First-principles data

We ran PET-OMat-S (machine-learned potential) on K2CeCu2S4 [C2/m] and found that its average volume per atom is 23 A^3/atom.
We ran SevenNet-0 (machine-learned potential) on PdGaO2 [R-3m] and found that its average volume per atom is 12 A^3/atom.
When BaCaAl4Se4Te4 [C222] is calculated with PBEsol, the average volume per atom is 30 A^3/atom.
When Al2AsSb [Pmc21] is calculated with HSE06, the average volume per atom is 26 A^3/atom.
We ran PBEsol on BeHg3Te4 [I-42m] and found that its average volume per atom is 31 A^3/atom.
We ran HSE06 on BaBiSbB2O7 [R3] and found that its average volume per atom is 14 A^3/atom.
When Na2MgZrSe4 [P2/m] is calculated with r2SCAN, the average volume per atom is 23 A^3/atom.
Experimentally, LiSrAs (Pnma) has a volume of 23.13 Å³/atom (295 K, diffraction). When LiSrAs [Pnma] is calculated with r2SCAN+rVV10, the average volume per atom is 23 A^3/atom.
Experimentally, Cs2Pd3S4 (C2/m) has a volume of 25.94 Å³/atom (diffraction). When Cs2Pd3S4 [Fmmm] is calculated with PBEsol, the average volume per atom is 26 A^3/atom.
We ran r2SCAN on TaTiV3W [R3m] and found that its average volume per atom is 15 A^3/atom.
We ran r2SCAN on Sc5AgSeS7 [R3m] and found that its average volume per atom is 23 A^3/atom.
We ran r2SCAN on Sc3IrGa5 [P-62m] and found that its average volume per atom is 17 A^3/atom.
We ran PET-OMAD-S (machine-learned potential) on CuZn2Al [I4/mmm] and found that its average volume per atom is 14 A^3/atom.
We ran PBEsol on CoAg2Ni6Cu6 [Fmm2] and found that its average volume per atom is 12 A^3/atom.
We ran PET-MAD-S 1.6 (machine-learned potential) on FrAg2CuTeS [Cm] and found that its average volume per atom is 35 A^3/atom.
We ran r2SCAN on Ti2NbNi3Cu3Al3 [Imm2] and found that its average volume per atom is 13 A^3/atom.
When Mg4SeO3 [Pm-3m] is calculated with LAK, the average volume per atom is 13 A^3/atom.
When CaLa2ZrO6 [P21/c] is calculated with PBEsol, the average volume per atom is 14 A^3/atom.
We ran PET-MAD-S 1.6+D3(BJ) (machine-learned potential) on GaSF [P3m1] and found that its average volume per atom is 19 A^3/atom.
We ran r2SCAN+D3(BJ) on Ti2PdS6 [P-1] and found that its average volume per atom is 19 A^3/atom.
We ran WC on SnPbTi2O6 [I4mm] and found that its average volume per atom is 13 A^3/atom.
When Ti2AgAl3 [Cmmm] is calculated with EAM (force field) (remark: doubtful: it relaxed to a cell whose proportions differ from the given one's by over 8%), the average volume per atom is 17 A^3/atom.
We ran PBEsol on SrAuZn2Ge [Fmm2] and found that its average volume per atom is 20 A^3/atom.
We ran PBEsol on MoWPd4 [Pmmn] and found that its average volume per atom is 15 A^3/atom.